r2SCAN gives HfV (P-6m2) a density of states within about 0.2 eV of the Fermi energy of 1.174 states/eV per atom, a Fermi-surface average of v_F of 2.453 10⁵ m/s, a spin polarization ratio near the Fermi energy of 42.04 % and a maximum atom-resolved spin moment of 1.509 μB. PET-OMat-S (machine-learned potential) gives MoZn7 (Fm-3m, cubic) a mean atomic volume of 15.0 Å³ per atom. LDA gives Al3P2As (P3m1, trigonal) a frequency of the lowest Γ-point optical mode (negative values denote imaginary frequencies) of 75.66 1/cm and an average ε_∞ of 8.689. PBE predicts that Ga2ScAlO6 (R3, rhombohedral) has a crystal density of 5.018 g/cm^3, an average nearest-neighbor distance of 1.942 Å, a lattice parameter a of 5.093 Å, a length of lattice vector c of 13.58 Å and an average distance from the Sc site to its 6 nearest neighbors of 2.124 Å. PBE gives Ru5PdGe2Si (Amm2, orthorhombic) a density of states within about 0.2 eV of the Fermi energy of 0.836 states/eV per atom. PBEsol gives ordered Ge0.5Si0.5C (R3m, rhombohedral) (+0.5% (11-20) biaxial strain) a mean atomic volume of 11.2 Å³ per atom. PBEsol gives Hf3Mo2CrN6 (P3m1, trigonal) (remark: not the ground state) a magnetic moment of 0.16 μ_B/atom. LDA predicts that TiCrI6 (R3, rhombohedral) has a computed band-gap energy of 0.00 eV. LDA gives ordered Ge0.9Si0.1 (R3m, rhombohedral) a mean atomic volume of 22.0 Å³ per atom. PET-MAD-S 1.6 (machine-learned potential) predicts that WRu3O8 (Pmmm) (+1% biaxial strain in the (001) plane, other dimensions held) has a strain energy per atom of 4.260 meV/atom and a ⟨σ_∥⟩ (tension positive) of 6.225 GPa. LDA predicts that ordered PbHf0.5Ti0.5O3 (Pmm2, orthorhombic) (remark: doubtful) has a CBM effective mass of 1.16 m_0. optB86b-vdW predicts that W2Mo3 (C2/m) (-1% uniaxial strain along [001]) has a computed band-gap energy of 0.00 eV. PBEsol predicts that CdZrO3 (R3c) has a lattice parameter a of 5.541 Å, a length of lattice vector c of 14.48 Å, a crystal density of 6.510 g/cm^3 and an average nearest-neighbor distance of 2.086 Å. Tersoff (force field) gives GeSi2 (Imma, orthorhombic) (P = 6 GPa) a frequency of the lowest Γ-point optical mode (negative values denote imaginary frequencies) of 159.3 1/cm. SevenNet-l3i5+D3(BJ) (machine-learned potential) gives Sc5Al3N8 (R-3m) a bulk elastic modulus of 216 GPa. PBE predicts that Li5VP2O9 (I4/mcm, tetragonal) (+1% (100) biaxial strain) has a magnetic moment of 0.12 μ_B/atom. PBE predicts that Y2O3 (R-3c, rhombohedral) has a computed band-gap energy of 4.57 eV. Measurements on Y2O3 (Ia-3) find a band gap of 5.6 eV (approximate). r2SCAN gives WVC2 (Pmm2, orthorhombic) (-0.75% (100) biaxial strain) a density of states within about 0.2 eV of the Fermi energy of 0.703 states/eV per atom, a Fermi-surface average of v_F of 3.101 10⁵ m/s, a strain energy per atom of 2.573 meV/atom and a ⟨σ_∥⟩ (tension positive) of -5.482 GPa. PBEsol predicts that AgSeVO5 (Pbcm, orthorhombic) (-0.75% (100) biaxial strain) has a distance from vanadium to the furthest atom in its first coordination sphere of 1.983 Å and an out-of-plane strain ε_⊥ for the (100) orientation of 1.397 %. HSE06 gives a two-dimensional (2D) nanosheet of AsSbSe3 a computed smallest valence-to-conduction band gap at the same k-point of 1.308 eV. revPBE gives ordered Sr0.5Ca0.5ZrO3 (Imm2, orthorhombic) (remark: doubtful) a hole conductivity effective mass (directional harmonic mean) of 0.865 m_0. r2SCAN predicts that A15 Mo3Ge (remark: doubtful: it includes the strain energy of another functional's geometry) has an E_form of -0.14 eV per atom. Experimentally, it has a formation enthalpy of -21 kJ/mol, or -0.0544 eV/atom. PBEsol gives Ta2NbN3 (P3) an E_form of -1.37 eV per atom. r2SCAN predicts that VHf2NbC4 (Pmmm, orthorhombic) has a distance from vanadium to the furthest atom in its first coordination sphere of 2.239 Å. PBEsol gives ordered PbHgSe1.5Te0.5 (Pm, monoclinic) a mean atomic volume of 31.1 Å³ per atom. rev-vdW-DF2 predicts that ordered W0.5Mo0.5STe (P3m1, trigonal) ([1-100], [11-20] shear strain component = +2.25%) has a strain energy per atom of 2.351 meV/atom and a shear stress τ of 1.551 GPa. WC predicts that TiNbAl2 (Cmmm) (remark: doubtful: it includes the strain energy of another functional's geometry) has an E_form of -0.37 eV per atom. r2SCAN predicts that CoFe (I41/amd) has a magnetic moment of 2.22 μ_B/atom. In the lab, CoFe (CsCl type (B2), Pm-3m) shows a saturation moment per atom of 2.35 μB (atomically ordered). PBEsol gives YRu2Si2 (I4/mmm, tetragonal) (P = 8 GPa) a volume change of -4.322 %. AM05 gives TaZrW2 (P2/m, monoclinic) (remark: doubtful: it includes the strain energy of another functional's geometry) an E_form of 0.10 eV per atom. PBEsol gives LiAuF6 (R-3, rhombohedral) (+1.6% (0001) biaxial strain) (remark: doubtful) a lattice parameter a of 5.152 Å. Experimentally, unstrained LiAuF6 (R-3) has a = 5.003, c = 13.716 Å (299 K, synchrotron powder XRD). PBE+D3(BJ) gives ordered PtS0.5Se1.5 (Cm, monoclinic) (+1.6% equibiaxial strain in (100), other strain components zero) (remark: doubtful) a density of states within about 0.2 eV of the Fermi energy of 0.205 states/eV per atom.